Q: What does r²SCAN+rVV10 give for CsTi8Sb9 (P-6m2, no. 187)?
A: The mean atomic volume is 24.0 A^3/atom.

Q: What does HSE give for Mg3WN4 (Cm)?
A: The mean atomic volume is 12.9 A^3/atom.

Q: What does r²SCAN+rVV10 give for Nb3Ir4Al2Sb3 (P-43m)?
A: The ΔHf is -0.68 eV/atom.

Task: estimate the optB86b-vdW result for PdBi (P4/nmm, no. 129).
Answer: mean atomic volume 23.9 A^3/atom
In experiments on PdBi (P63/mmc), the volume is 22.04 Å³/atom (diffraction).

Task: estimate the r²SCAN result for RuTaO4 (I41md, no. 109) (remark: the magnetic order is undecided).
Answer: net magnetization 0.17 μB per atom

Q: What does r²SCAN give for ErHfN2 (R-3m, no. 166) (remark: 4f levels left out)?
A: The theoretical Eg is 0.00 eV.

Q: What does r²SCAN+rVV10 give for the (110) surface plane of Y4C5 (Pbam, no. 55)?
A: The work function Φ is 3.64 eV.

Q: What does r²SCAN give for the (031) surface plane of IrPt3Si2 (Pmn21, no. 31)?
A: The E_surf is 1.93 J/m².

Task: estimate the r²SCAN result for RbCeSnSe4 (P4/nbm).
Answer: incompressibility 23 GPa

Task: estimate the r²SCAN result for the (1-24) surface of MnSn2O5 (P-1).
Answer: E_surf 1.19 J/m²

Task: estimate the r²SCAN result for Ga11AlO18 (P3, no. 143).
Answer: net magnetization 0.00 μB per atom

Q: What does r²SCAN give for Nb4Co4GaGe3 (P-43m)?
A: The D_calc is 8.12 g/cm^3, the decomposition energy (negative if stable) is 60 meV per atom, the atomization energy per atom is 5.32 eV/atom and the DOS at the Fermi level is 0.78 per eV per atom.

Q: What does r²SCAN+rVV10 give for TiMoTe2S2 (R-3m, no. 166)?
A: The net magnetization is 0.00 μB per atom.

Q: What does r²SCAN give for the (0001) surface plane of ordered NaBa1.5Sr1.5CaB3N6 (R-3m, no. 166) (remark: may be polar)?
A: The E_surf is 1.12 J/m².

Q: What does r²SCAN+rVV10 give for KPtGa6 (P4/mmm, no. 123)?
A: The net magnetization is 0.00 μB per atom.

Q: What does r²SCAN give for NaLaHf2O6 (Pmn21, no. 31)?
A: The incompressibility is 162 GPa.

Q: What does r²SCAN+rVV10 give for LiTlZn2O4 (Pmn21, no. 31)?
A: The mean atomic volume is 12.5 A^3/atom.

Task: estimate the r²SCAN result for Ti9Si2C8 (P63/mmc, no. 194).
Answer: theoretical Eg 0.00 eV

Q: What does r²SCAN+rVV10 give for Y3O4 (P-3m1, no. 164)?
A: The shear modulus μ is 24 GPa and the E is 65 GPa.

Task: estimate the r²SCAN result for BaZnF4 (Cmc21, no. 36).
Answer: net magnetization 0.00 μB per atom

Q: What does r²SCAN give for Ti8ON3 (C2/m, no. 12)?
A: The ΔHf is -1.58 eV/atom.

Task: estimate the r²SCAN result for Ag3Sn5P6 (I-43m, no. 217).
Answer: incompressibility 59 GPa

Q: What does r²SCAN give for HfIrGa5 (P4/mmm, no. 123)?
A: The D_calc is 10.13 g/cm^3, the decomposition energy (negative if stable) is 19 meV per atom, the atomization energy per atom is 4.39 eV/atom and the DOS at the Fermi level is 0.33 per eV per atom.

Task: estimate the HSE06+D3 result for ScSiTe3 (R-3, no. 148).
Answer: theoretical Eg 1.11 eV

Task: estimate the r²SCAN+rVV10 result for PbS (Cmcm, no. 63).
Answer: E_exf 28.9 meV Å⁻² and exfoliation energy E_exf (dispersion term omitted) 12.1 meV Å⁻²

Task: estimate the r²SCAN result for Lu2ReAl3 (P63/mmc, no. 194).
Answer: ΔHf -0.52 eV/atom

Q: What does HSE give for Na3CuAl4O8 (P1)?
A: The theoretical minimum direct band gap is 3.28 eV, the D_calc is 3.12 g/cm^3 and the decomposition energy (negative if stable) is 40 meV per atom.

Task: estimate the r²SCAN result for Pd2AuIn (P4/mmm).
Answer: incompressibility 154 GPa

Task: estimate the r²SCAN+U result for Ni(HCO2)2·2H2O (P21/c).
Answer: D_calc 2.23 g/cm^3 and decomposition energy (negative if stable) 73 meV per atom

Task: estimate the r²SCAN result for K2MoO4 (Fd-3m).
Answer: net magnetization 0.00 μB per atom

Task: estimate the r²SCAN result for the (100) surface plane of BeSb2O6 (P42/mnm, no. 136).
Answer: E_surf 1.11 J/m²

Q: What does r²SCAN+U give for the (01-1) surface of Ge3Mo2O9 (P-1)?
A: The E_surf is 1.25 J/m².